Calculated properties

MgSrO2 in P4/mmm, no. 123 / r2SCAN meta-GGA / E_f -2.58 eV atom⁻¹
AcAu3Si in I4mm / r2SCAN meta-GGA / crystal density 12.82 g cm⁻³ / energy above the convex hull of competing phases -29 meV/atom / cohesive energy 4.38 eV atom⁻¹ / density of states at the Fermi level 0.45 per eV per atom
HgNi2Hf2 in Cmmm, no. 65, (010) surface plane / r2SCAN meta-GGA / fluorine adsorption energy calculated with the r²SCAN functional -2.23 eV
Li3PaS4 in P2/c, Lu on Pa's site / the study of a defect (r2SCAN, along one configuration coordinate) / full width at half-maximum (FWHM) of the defect-related PL band at 300 K 0.46 eV / Huang-Rhys factor of the defect 20.7
MgIrO4 in P2/c / DFT (PBEsol) / atomic volume 10.8 Å³/atom
SmTl9Te6 in I4/m, no. 87, (100) surface plane / r2SCAN+rVV10 (remark: perhaps lowered by a distortion) / specific surface energy 0.35 J/m^2
InAgPt2 in P4/mmm, no. 123 / r2SCAN meta-GGA / E_f -0.37 eV atom⁻¹
NbTi3P3 in Pm-3m, no. 221 / r2SCAN meta-GGA / atomic volume 17.2 Å³/atom
Fe8Cu16GeSi7Se32 in C2, no. 5 / r2SCAN meta-GGA / crystal density 5.23 g cm⁻³ / energy above the convex hull of competing phases 20 meV/atom / cohesive energy 3.76 eV atom⁻¹
PbSb2O6-type SrSb2O6 in P-31m / r2SCAN meta-GGA / crystal density 5.41 g cm⁻³ / energy above the convex hull of competing phases -105 meV/atom / cohesive energy 4.71 eV atom⁻¹
Zr2YN3 in I4/mmm, no. 139, Cd at infinite dilution / r2SCAN meta-GGA / enthalpy of solution of Cd 1.77 eV / enthalpy of solution of Cd at saturation 1.77 eV / volume change per Cd solute atom 3.3 Å^3
LiGe2N3 in Cmc2_1, no. 36 / HSE06+D3 / theoretical smallest direct band-gap energy Eg,dir 4.60 eV / theoretical band gap with SOC 4.60 eV / crystal density 5.02 g cm⁻³ / energy above the convex hull of competing phases -116 meV/atom; vs measured: band gap = 4.16 eV, optical gap = 3.9 eV (at room temperature, by diffuse reflectance, on a powder)
chromium dioxide (CrO2) in Pnma, no. 62 / r2SCAN+U+rVV10 / E_f -2.00 eV atom⁻¹; vs measured: CrO2 (P42/mnm): formation enthalpy = -143 kcal/mol
SnCa4S5 in I4/mmm, no. 139 / r2SCAN+rVV10 / equilibrium crystal shape (ECS) elongation 1 / degree of flatness of the equilibrium particle shape 1.27 / Wulff area fraction of the main facet family 40 % / ⟨γ⟩_Wulff 0.54 J/m^2 / formation energy at a particle size of 5 nm -1.959 eV atom⁻¹ / sphericity of the Wulff shape 0.83
TiCrAs in P-62m / r2SCAN meta-GGA / incompressibility 116 GPa
Th5Ge3 in P6_3/mcm, no. 193 / r2SCAN meta-GGA / incompressibility 84 GPa
Co2Y5Te2 in Cmcm, no. 63 / r2SCAN meta-GGA / net magnetic moment μ 0.03 μ_B/atom
W7Zr24N48Te in Cm, no. 8 / r2SCAN meta-GGA / E_f -1.36 eV atom⁻¹
Cr2MnSe4 in C2/m, no. 12, (20-1) surface plane / HSE06, as a correction to r2SCAN+rVV10 / HSE06 ionization potential 5.57 eV / HSE06 electron affinity of the most stable surface 4.30 eV
Ga3Ti2Zr3 in P6_3/mcm, no. 193 / r2SCAN meta-GGA (remark: the magnetic order is undecided) / largest site-resolved magnetic moment 0.59 μB / Js 0.14 T / absolute DOS spin polarization at EF 46 % / magnetic energy difference ΔE = E_other − EFM (lowest-energy other order) 1 meV per magnetic atom
HoNi2Al5 in Immm, (103) surface / r2SCAN meta-GGA / fluorine adsorption energy calculated with the r²SCAN functional -2.016 eV
cubic STO in Pm-3m, no. 221 / r2SCAN+U+rVV10 / atomic volume 11.9 Å³/atom; vs measured: volume = 11.91 Å³/atom (diffraction)
Ti9O2N4 in P-3c1 / r2SCAN meta-GGA (remark: with most of the surface rearranged) / equilibrium crystal shape (ECS) elongation 1.12 / degree of flatness of the equilibrium particle shape 1 / ⟨γ⟩_Wulff 2.15 J/m^2 / formation energy at a particle size of 5 nm -1.659 eV atom⁻¹ / sphericity of the Wulff shape 0.95
SLAO (SrLaAlO4) in I4mm, no. 107 / HSE06 hybrid DFT / theoretical band-gap energy 4.60 eV
cubic yttria / r2SCAN+rVV10 / γ_(001) for the most stable termination 2.114 J/m^2
CdBe2Se3 in Fdd2, C on Se's site / r2SCAN, against HSE06's band edges / donor ionisation energy (EC − ED) 3.03 eV / acceptor level above the VBM 0.70 eV / deepest defect level measured from the nearest band edge 1.53 eV
GaInAg2Se4 in I-4, no. 82 / the study of doping limits (r2SCAN, against HSE06's band edges) / EC − EF at the n-type doping limit -0.03 eV / p-type Fermi level limit above Ev -0.03 eV
Rb3Se2H in P2_1/c, no. 14, (130) surface plane / r2SCAN+rVV10 / specific surface energy 0.25 J/m^2
RhHg7Ag16Ge8O32 in P1, no. 1 / r2SCAN meta-GGA / crystal density 7.66 g cm⁻³ / energy above the convex hull of competing phases 91 meV/atom / cohesive energy 3.54 eV atom⁻¹
Co2NbB4 in Immm, no. 71, (112) surface plane / r2SCAN meta-GGA (remark: on (112), with the saddle 0.07 eV below the gas) / energy barrier for dissociating gaseous H2O on the surface (r²SCAN) 0.00 eV
W2CuLaO8 in P-1, no. 2 / HSE06 hybrid DFT / atomic volume 13.7 Å³/atom; vs measured: volume = 13.50 Å³/atom (diffraction)
Zn4RuY2 in P4/nmm, no. 129 / r2SCAN meta-GGA / minimum swap energy ΔE_swap over pairs of unlike atoms 1.65 eV